With LDA+U+SOC, we obtain for Cr2P in Fm-3m a net magnetization of 2.08 μB/atom.
With DFT-LDA, we obtain for CoCu2Pt2 in P-3m1 a net magnetization of 0.42 μB/atom.
With PBEsol+SOC, we obtain for Fe3Pd5Pt2 in P4/mmm a net magnetization of 1.07 μB/atom.
With DFT (PBEsol), we obtain for D019 Fe3Ga in P63/mmc (+2% uniaxial strain along [0001], other dimensions held) a net magnetization of 1.63 μB/atom.
Calculations on Co4Ir3 in R3m with DFT-LDA yield a net magnetization of 0.87 μB/atom.
Experimentally, YFe2 (Fd-3m) has a saturation moment per atom of 1 μB (10 K, saturation magnetisation). With r2SCAN meta-GGA, we obtain for YFe2 in Fd-3m a net magnetization of 1.24 μB/atom.
With r²SCANh, we obtain for F6MnNa2 in P-31m (ferromagnetic (0001) sheets with alternating magnetization) a net magnetization of 0.00 μB/atom.
With DFT (PBEsol), we obtain for AlMn5Pb2 in I4/mmm a net magnetization of 1.64 μB/atom.
With r2SCAN meta-GGA, we obtain for Co5MoPtTa in Amm2 a net magnetization of 0.50 μB/atom.
Calculations on CuKS3U in Cmcm (+1% strain applied along the [001] axis) with DFT (PBEsol) yield a net magnetization of 0.33 μB/atom.
Calculations on Se8Ta2VW in P3m1 with HSE06 hybrid DFT (remark: doubtful) yield a net magnetization of 0.09 μB/atom.
Calculations on CrNi3Pt4 in I4/mmm (-1.2% strain applied along the [001] axis) with HISS yield a net magnetization of 0.96 μB/atom.
With OFR2, we obtain for AuCeOS in Cmme (+1.8% shear, axes [010] and [001]) (remark: doubtful: the run may have ended in a false, metastable or unconverged electronic or spin state) a net magnetization of 0.24 μB/atom.
With HSE06 hybrid DFT, we obtain for Ni5Pt3 in I-4m2 (remark: doubtful: the cell isn't fully relaxed) a net magnetization of 0.72 μB/atom.
With optB86b-vdW, we obtain for Hf2ZrCrN4 in Pmmm a net magnetization of 0.32 μB/atom.
Calculations on Al4MnRh2 in P4/mmm with BLYP yield a net magnetization of 0.00 μB/atom.